Crystal & Space group & System & Method & Volume [Å³/atom] & experiment \\
\hline
Ta3VO10 & Pm & - & GGA-PBEsol & 13.4 & - \\
Hg$_6$SSe$_5$ & R3, No. 146 & - & SevenNet-l3i5 (machine-learned potential) & 30.2 & - \\
WMo$_3$Ni$_2$Pt$_2$ & Pmm2, No. 25 & - & GGA-PBE & 14.5 & - \\
Ag$_2$GaFeTe$_4$ & I$\bar{4}$, No. 82 & - & PET-OMat-S (machine-learned potential) & 30.7 & - \\
GeSi$_5$N$_8$ & Pm, No. 6 & (001) biaxial strain, ε = -1.5% & PET-MAD-S 1.6 (machine-learned potential) & 10.5 & - \\
Y$_2$AlN$_3$ & P$\bar{3}$m1, No. 164 & at 8 GPa & r²SCAN & 12.0 & - \\
cubic perovskite PbTiO$_3$ & - & - & GGA-PBEsol & 12.0 & PbTiO3 (P4mm): volume 12.68 Å³/atom (298 K, diffraction) \\
HfNb$_2$CN$_2$ & P3m1, No. 156 & (11$\bar{2}$0) biaxial strain, ε = -1% & r²SCAN & 11.1 & - \\
Pb$_3$ZnS$_2$Se$_2$ & I4/mmm, No. 139 & - & PET-OMAD-S (machine-learned potential) & 24.9 & - \\
InAl$_3$N$_4$ & Cm, No. 8 & - & PET-OMAD-S (machine-learned potential) & 11.6 & - \\
GaBP$_2$ & R3m, No. 160 & (0001) biaxial strain, ε = +2% & GGA-PBE & 16.6 & - \\
YZr$_2$Co$_9$ & R3m, No. 160 & - & GGA-PBE & 13.7 & - \\